Simulation summary

compound & symmetry & case & theory & remark & result & measured \\
\hline
lead tin oxide (PbSnO$_3$) & Pm-3m, #221 & constrained to the PbTiO$_3$ lattice & revTPSS & - & harmonic average of the effective mass of holes over crystal directions 0.594 mₑ & - \\
sodium manganese gallium oxide (Na$_2$Mn$_2$Ga$_2$O$_7$) & P-3m1, #164 & - & PBE+U & - & theoretical E$_g$ sampled on the k-grid (possibly larger than the full-zone gap, set to 0 when less than 0.1 eV) 0.00 eV & - \\
InBN2 & R3m & - & AM05 & - & V/N 10.5 Å^3/atom & - \\
GeSi7 & P-43m & -0.75% biaxial strain in the (001) plane & PBE & - & lowest zone-center optical phonon frequency (negative if imaginary) 118.4 cm^-1 & - \\
2H-Ag & - & - & SCC-DFTB (tight binding) & - & bulk elastic modulus 106 GPa & Ag (fcc, Fm-3m): bulk modulus 100 GPa (commercial purity) \\
ordered Nb$_{0.5}$Ta$_{0.5}$C & P4/mmm, #123 & - & SevenNet-l3i5 (machine-learned potential) & - & lowest zone-center optical phonon frequency (negative if imaginary) 121.8 cm^-1 & - \\
yttrium manganese sulfide (YMnS$_3$) & Pm-3m, #221 & - & PBEsol & - & ΔH$_f$ -0.98 eV atom⁻¹ & - \\
chromium manganese selenide (CrMnSe$_2$) & P-3m1, #164 & - & LDA & not the ground state; doubtful: the cell isn't fully relaxed & net magnetic moment μ 0.00 μB/atom & - \\
wurtzite ZnSe & P63mc & - & LDA & - & theoretical smallest direct gap 1.300 eV & band gap 2.8 eV (wurtzite, 300 K, direct) \\
ordered In$_{0.5}$Ga$_{1.5}$O$_3$ & Cm, #8 & - & PBE & - & unit cell dimension a 12.80 Å; lattice parameter b 3.173 Å; c lattice constant 6.004 Å; density 5.869 g cm⁻³; mean nearest-neighbour (NN) spacing 1.908 Å; β (conventional cell) 102.9 degrees & - \\
Ga2Al3P3As2 & R3m & -0.75% biaxial strain in the (0001) plane & PBEsol+D3 & - & effective mass of electrons 0.35 mₑ & - \\
LiInO2 & P4/mmm & at 15 GPa & rev-vdW-DF2 & without LO-TO splitting & highest optical phonon frequency at Γ 748 cm^-1 & - \\
Sn3Ge4Si3 & Cm & - & PET-MAD-S 1.6 (machine-learned potential) & without LO-TO splitting & highest optical phonon frequency at Γ 376 cm^-1 & - \\
manganese cobalt sulfide (MnCoS$_2$) & R-3m, #166 & uniaxial strain ε = -2% along [0001] & PBEsol & - & avg. transverse strain ε$_T$ 0.617 % & - \\
GeSn$_3$Si$_2$N$_8$ & C2, #5 & under biaxial strain of +1.5% in the (001) plane, other dimensions fixed & PBEsol & - & harmonic average of the effective mass of holes over crystal directions 1.601 mₑ; elastic strain energy 5.135 meV atom⁻¹; average of the two in-plane principal stresses (tension taken as positive) 5.052 GPa & - \\
RbCsGeBr$_3$I$_3$ & C2, #5 & constrained to the CsRbSnBr$_3$I$_3$ lattice & PBEsol & - & mean nearest-neighbour (NN) spacing 2.849 Å; average distance from the Ge site to its 6 nearest neighbors 2.631 Å & - \\
wolframite-type WMgO$_4$ & - & under biaxial strain of +1.6% in the (100) plane, other dimensions fixed & PBEsol & - & elastic strain energy 5.285 meV atom⁻¹; average of the two in-plane principal stresses (tension taken as positive) 5.147 GPa & - \\
TaLi$_2$AsO$_6$ & P4/m, #83 & - & PET-OMat-S (machine-learned potential) & - & V/N 10.5 Å^3/atom & - \\
WSSe & Cm, #8 & -1.6% (100) biaxial strain & PET-MAD-S 1.6+D3(BJ) (machine-learned potential) & - & V/N 18.8 Å^3/atom & - \\
rock-salt TiN & - & uniaxial strain ε = +1% along [001] & r2SCAN+D3(BJ)-ATM & - & lowest zone-center optical phonon frequency (negative if imaginary) 501.1 cm^-1 & - \\
CsCl-type CsBr & Pm-3m & - & r2SCAN & - & effective mass of electrons 0.32 mₑ & - \\
Cd2SeTe & R3m & +2% biaxial strain in the (0001) plane & SevenNet-l3i5 (machine-learned potential) & - & V/N 33.9 Å^3/atom & - \\
potassium bismuth zirconium oxide (KBiZr$_2$O$_6$) & Pmm2, #25 & - & LDA & doubtful & effective mass of electrons 1.38 mₑ & - \\
niobium bismuth antimonide (Nb$_6$BiSb) & Pm-3, #200 & -1% (001) biaxial strain & PET-OMAD-S (machine-learned potential) & - & elastic strain energy 3.827 meV atom⁻¹; average of the two in-plane principal stresses (tension taken as positive) -3.355 GPa & - \\
ZnSiBr$_6$ & - & 2D slab & PBEsol & - & CBM depth below vacuum 4.32 eV & - \\
SnZn$_2$GeN$_4$ & Pc, #7 & ε = +1.5% along [001], all other strain components zero & HSE06@PBE & - & theoretical smallest direct gap 1.832 eV & - \\
NbSi$_6$C$_7$ & R3m, #160 & - & r2SCAN+rVV10 & - & ΔH$_f$ -0.22 eV atom⁻¹ & - \\
GaAl2As3 & Imm2 & -3.6% uniaxial strain along [100], other dimensions held & PBEsol & - & theoretical energy gap 1.04 eV & - \\
sodium silver bromide (NaAg$_4$Br$_5$) & C2/m, #12 & under biaxial strain of +2.4% in the (001) plane, other dimensions fixed & WC & - & theoretical smallest direct gap 1.194 eV & - \\
cubic Laves phase SrPd2 & Fd-3m & - & PBE & - & electronic density of states near the Fermi level (within about 0.2 eV) 0.465 states/eV per atom & - \\
Ta3V & Cmmm & - & PBE & - & electronic density of states near the Fermi level (within about 0.2 eV) 1.475 states/eV per atom; average Fermi velocity 3.742 10⁵ m/s & - \\
Sb & Im-3m & - & PBEsol & doubtful & V/N 25.9 Å^3/atom & Sb (R-3m): volume 30.20 Å³/atom (diffraction) \\